First-principles data

Within PET-OMAD-S (machine-learned potential), In2PAs (C2/m) (remark: without LO-TO splitting) is found to have a maximum zone-center phonon frequency (no LO-TO splitting) of 429 cm^-1.
IrRh3 (Pm-3m) (-3% uniaxial strain along [001]) was studied in GGA-PBEsol (remark: without LO-TO splitting), where its maximum zone-center phonon frequency (no LO-TO splitting) equals 248 cm^-1.
tetragonal scheelite BiVO4 (I41/a) was studied in GGA-PBEsol (remark: without LO-TO splitting), where its maximum zone-center phonon frequency (no LO-TO splitting) equals 809 cm^-1. Measurements on BiVO4 (C2/c) find a highest zone-centre phonon of 831 cm⁻¹ (295 K, Raman scattering).
TlAgK2I4 (P2/m) was studied in r²SCAN (remark: without LO-TO splitting), where its maximum zone-center phonon frequency (no LO-TO splitting) equals 137 cm^-1.
Within HSE, BaSi2 (P4332) (+1% biaxial strain in the (111) plane) (remark: without LO-TO splitting) is found to have a maximum zone-center phonon frequency (no LO-TO splitting) of 361 cm^-1. As measured, BaSi2 (orthorhombic, Pnma) has a highest zone-centre phonon of 486 cm⁻¹ (film, Raman microscopy).
GaNaCs2H6 (Fm-3m) was studied in DFT-LDA (remark: without LO-TO splitting), where its maximum zone-center phonon frequency (no LO-TO splitting) equals 1405 cm^-1.
Within PET-OMAD-S (machine-learned potential), IrNbTa2 (Ama2) (remark: without LO-TO splitting) is found to have a maximum zone-center phonon frequency (no LO-TO splitting) of 279 cm^-1.
Within GGA-PBEsol, Mg2SSe (P-4m2) (remark: without LO-TO splitting) is found to have a maximum zone-center phonon frequency (no LO-TO splitting) of 346 cm^-1.